We ran DFT-PBE on NaLaRuTaO₆ (F4̄3m, #216) (remark: doubtful) and found that its average DOS within approximately ±0.2 eV of the Fermi level is 0.329 states/eV per atom, its spin polarization around the Fermi energy is -59.87 % and its highest spin magnetic moment among all atomic sites is 0.683 μ_B. We ran GFN1-xTB (tight binding) on ordered Sn₀.₄Ge₀.₆ (Cm, #8) (ε_biax = +2.25% in the (001) plane, all other strains zero) and found that its energy difference ΔE with respect to the unstrained lattice is 12.43 meV atom⁻¹ and its mean in-plane normal stress in the tension-positive convention is 3.037 GPa. We ran DFT-PBE on ordered Sn₀.₅Si₀.₅O₂ (Cmmm, #65) and found that its compression modulus is 222 GPa. As measured, unstrained Ti2N (I41/amd) has a volume of 12.58 Å³/atom (diffraction). When δ′-Ti₂N (+1% (001) biaxial strain) is calculated with DFT-PBEsol, the average volume per atom is 12.5 Å³/atom. We ran LAK on an atomically thin sheet of GaSbSTe₂ and found that its calculated band gap Eg is 0.52 eV. We ran PET-MAD-S 1.6 (machine-learned potential) on CaF2-type CoSi₂ (+1.6% (001) biaxial strain) and found that its min. optical phonon freq. at Γ (imag. as negative) is 282.6 cm^-1. We ran DFT-PBE on MoRe (Cmmm, #65) and found that its average volume per atom is 15.4 Å³/atom. When ordered Cd₀.₅Hg₀.₅O (P4/mmm, #123) is calculated with LDA (VWN), the calculated band gap Eg is 0.00 eV. When LaLuO3 (P3m1) (+0.8% uniaxial strain along [0001]) is calculated with DFT-PBE (remark: doubtful), the ⟨dNN⟩ is 2.282 Å and the shortest O nearest-neighbour distance is 2.150 Å. We ran DFT-PBEsol on TaNb2C3 (C2/m) (C2/m order with 50% unlike pairs) and found that its ΔHf is -0.55 eV per atom. We ran PET-OMAD-S (machine-learned potential) on ordered Mg₀.₂₅Zn₀.₇₅O (P3m1, #156) (-1.2% (0001) biaxial strain) and found that its average volume per atom is 11.7 Å³/atom. We ran DFT (LDA) on Na₆Cl₅I (Cmmm, #65) (+1.5% (001) biaxial strain) and found that its CBM effective mass is 0.36 m0. We ran PET-OMat-S (machine-learned potential) on ZrVN₂ (Pmm2, #25) (remark: without LO-TO splitting) and found that its highest phonon wavenumber at q = 0 (without LO–TO splitting) is 572 cm^-1. We ran DFT-PBE on rock-salt HfC (Fm3̄m, #225) (remark: without LO-TO splitting) and found that its highest phonon wavenumber at q = 0 (without LO–TO splitting) is 427 cm^-1. When InGaO3 (R32) is calculated with DFT (LDA) (remark: doubtful), the reciprocal of the direction-averaged inverse hole effective mass is 2.354 m0. When Cd₃S₂Se (C2/m, #12) (ε_biax = -3.6% in the (001) plane, all other strains zero) is calculated with DFT-PBE, the calculated band gap Eg is 0.00 eV. When KCrAs₂S₇ (C2, #5) (+1.6% (001) biaxial strain) is calculated with DFT-PBEsol, the total magnetic moment per atom is 0.27 Bohr magnetons per atom. When LuYTa₂O₈ (P2, #3) is calculated with revPBE, the ΔHf is -3.17 eV per atom. We ran DFT (LDA) on Mg3S2Se (P-3m1) (+1% biaxial strain in the (11-20) plane) and found that its static dielectric constant ε0 is 15.8. When CdLaScO₄ (I4mm, #107) is calculated with SevenNet-l3i5 (machine-learned potential) (remark: without LO-TO splitting), the highest phonon wavenumber at q = 0 (without LO–TO splitting) is 650 cm^-1. We ran PBE0 on Ag₂In₂IClBr₂ (P4mm, #99) and found that its calculated band gap Eg is 2.75 eV. When LiYSeTe (P3m1) is calculated with DFT-PBE, the min. optical phonon freq. at Γ (imag. as negative) is 88.66 cm^-1. We ran DFT (LDA) on PbSiC₂ (P3m1, #156) and found that its average volume per atom is 13.7 Å³/atom. As measured, InSe (gamma (layered), R3m) has a highest zone-centre phonon of 227 cm⁻¹ (Raman). We ran DFT-PBEsol on InSe (I4/mcm) (remark: without LO-TO splitting) and found that its highest phonon wavenumber at q = 0 (without LO–TO splitting) is 229 cm^-1. We ran DFT-PBEsol on Pb2TiMnO6 (Fm-3m) (remark: not the ground state) and found that its total magnetic moment per atom is 0.30 Bohr magnetons per atom. We ran DFT-PBEsol on Sc₂InBN₄ (P4/mmm, #123) and found that its crystallographic density Dx is 5.061 g/cc, its ⟨dNN⟩ is 1.841 Å, its lattice parameter along the a axis is 3.242 Å, its lattice constant c is 8.477 Å and its average distance from the B site to its 6 nearest neighbors is 2.038 Å. When InCu₃O₂ (Cmme, #67) is calculated with DFT (LDA) (remark: doubtful: it relaxed to a cell whose proportions differ from the given one's by over 8%), the average volume per atom is 14.2 Å³/atom. We ran DFT-r2SCAN on Cd₃SeTe₂ (C222, #21) and found that its average volume per atom is 29.5 Å³/atom. We ran DFT-PBE on MgDy₃Ni₃ (Pnma, #62) and found that its average volume per atom is 20.0 Å³/atom. We ran DFT-PBE on Ta₂Si₃C₅ (R3m, #160) and found that its ΔHf is -0.05 eV per atom. When Fe₂CoNi (P4/mmm, #123) (at p = 7.5 GPa) is calculated with DFT-PBEsol, the lattice parameter along the a axis is 2.854 Å, the lattice constant c is 15.65 Å, the crystallographic density Dx is 8.960 g/cc, the ⟨dNN⟩ is 2.400 Å, the shortest Fe nearest-neighbour distance is 2.388 Å and the first-shell Fe bond distance (max.) is 2.854 Å. When ordered Mg₀.₄Zn₀.₆O (R3m, #160) is calculated with SevenNet-0 (machine-learned potential), the Hill-averaged shear modulus GH is 41.48 GPa, the Hill-averaged Young's modulus is 111.8 GPa, the C11 is 198.2 GPa, the C12 is 94.02 GPa, the C13 is 77.28 GPa and the C33 is 210.7 GPa.